We ran r2SCAN meta-GGA on NaAgLiSb in P6_3mc, hexagonal (+1% biaxial strain parallel to (0001)) and found that its cell volume per atom is 22 A^3/atom. When ZnZr in P-3m1 is calculated with AM05, the DOS near E_F (about ±0.2 eV) is 0.819 states/eV per atom and the average Fermi velocity is 3.302 10⁵ m/s. When SrCaPt2Cd in Imm2, orthorhombic is calculated with r2SCAN+SOC, the formation energy is -0.8 eV/atom. We ran PBEsol+D3(BJ) on 2H-copper aluminum oxide ((11-20) biaxial strain, ε_∥ = -3.6%, ε_⊥ = 0) and found that its computed min. direct gap is 2.422 eV. When In3Ga5Se5S3 in P3m1, trigonal (at a pressure of 3 GPa) is calculated with r2SCAN+D3(BJ), the ΔV/V is -7.520 %. When MgZn3Se2Te2 in P3m1 is calculated with MS2, the cell volume per atom is 26 A^3/atom. We ran DFT (PBEsol) on In3Zn2Sn in P4/mmm, tetragonal and found that its formation energy is 0.1 eV/atom. When Ba2C2Te in C2/m is calculated with r2SCAN+D3(BJ)-ATM, the m_h* (harmonic average over directions) is 0.741 m_0. We ran r2SCAN meta-GGA on Y4SnN2S in P-6m2, hexagonal and found that its basal-plane resistivity due to electron-phonon scattering at room temperature is 24.89 uOhm cm, its phonon-limited resistivity along the c axis at room temperature is 364.7 uOhm cm, its λ is 0.347 and its electron MFP at room temperature is 6.516 nm. We ran HSE06 hybrid DFT on AgCu2SiS4 in I-42m and found that its DOS near E_F (about ±0.2 eV) is 0.626 states/eV per atom. When Ti2Zn2NiCuAl2 in P-4m2, tetragonal is calculated with SevenNet-l3i5 (machine-learned potential), the compression modulus is 118 GPa. When Au3GaAlSb5 in R3m is calculated with AM05, the DOS near E_F (about ±0.2 eV) is 0.524 states/eV per atom. When HfZrCGe in P-6m2, hexagonal is calculated with DFT (PBEsol), the electron-phonon resistivity at 300 K is 24 uOhm cm. When ScGaN2 in P4mm, tetragonal (constrained to the ScAlN2 lattice) is calculated with HSE06 hybrid DFT, the computed min. direct gap is 1.411 eV. When BaZnGa2Al in I-4m2, tetragonal is calculated with HSE03+SOC, the computed energy band gap is 0.0 eV. We ran r2SCAN meta-GGA on NiCoO2 in R-3m, rhombohedral and found that its cell volume per atom is 9 A^3/atom. We ran r2SCAN+SOC on HfAuCu4 in F-43m, cubic (+1% biaxial strain parallel to (001)) and found that its cell volume per atom is 14 A^3/atom. When BeMgZn2S4 in P-42m, tetragonal (-1% biaxial strain parallel to (100)) is calculated with HSE06 hybrid DFT, the computed min. direct gap is 4.135 eV. When Ag2GaAlS4 in I-4 is calculated with r2SCAN meta-GGA, the m_h* (harmonic average over directions) is 0.760 m_0, the Hill-averaged shear modulus G_H is 20.62 GPa, the aggregate Young's modulus Y (VRH) is 56.33 GPa, the single-crystal elastic constant C11 is 92.10 GPa and the single-crystal elastic constant C12 is 60.89 GPa. When strontium scandate in Ama2, orthorhombic (+0.5% biaxial strain parallel to (010)) is calculated with r2SCAN meta-GGA, the strain energy per atom is 0.268 meV atom⁻¹ and the mean in-plane stress (negative in compression) is 0.498 GPa. We ran r2SCAN meta-GGA on pyrite-type platinum diantimonide (-2.25% biaxial strain parallel to (001)) (remark: without LO-TO splitting) and found that its highest Γ-point phonon frequency is 210 cm^-1. As measured, unstrained PtSb2 (Pa-3) has a highest zone-centre phonon of 202 cm⁻¹ (single crystal, 295 K, far-infrared reflectivity). When AgCuZnSnSe4 in I-4, tetragonal is calculated with r2SCANh, the computed min. direct gap is 0.667 eV. When AgCuZnSnSe4 (alloy, I-4) is measured, the band gap is 1.12 eV (film). We ran DFT (PBEsol) on layered perovskite Sr2VO4 and found that its lowest zone-centre optic mode frequency (negative when imaginary) is 123.8 cm^-1. We ran HSE06 hybrid DFT on CsBaBr3 in R-3c, rhombohedral (constrained to the CsPbBr3 lattice) and found that its highest zone-center phonon frequency of the computed cell is 168.9 cm^-1. When TiRuAl2 in F-43m (at 8 GPa) is calculated with HSE06 hybrid DFT (remark: without LO-TO splitting), the highest Γ-point phonon frequency is 412 cm^-1. We ran DFT (PBEsol) on CsRb2KI4 in Cmmm, orthorhombic and found that its compression modulus is 11 GPa. When silver cadmium iodide in I-42m, tetragonal (+2.4% biaxial strain parallel to (100)) is calculated with r2SCAN+D4 (remark: without LO-TO splitting), the highest Γ-point phonon frequency is 142 cm^-1. When Pt3Sn4 in C2/m is calculated with AM05 (remark: doubtful: it includes the strain energy of another functional's geometry), the formation energy is -0.4 eV/atom. When InAl2P2As in I-4m2, tetragonal (uniaxially strained by -2.4% along [110]) is calculated with PET-OMAD-S (machine-learned potential), the strain energy per atom is 2.389 meV atom⁻¹ and the uniaxial stress (tension positive) is -1.358 GPa. We ran PET-OMAD-S (machine-learned potential) on CdSnBi2 in I-42d, tetragonal and found that its cell volume per atom is 37 A^3/atom. We ran DFT (PBEsol) on Pd2AgZn in P-1, triclinic and found that its computed energy band gap is 0.0 eV. We ran rVV10 on PtNO2F6 in Cmmm (at 1.5 GPa) and found that its magnetic moment is 0.1 μB/atom.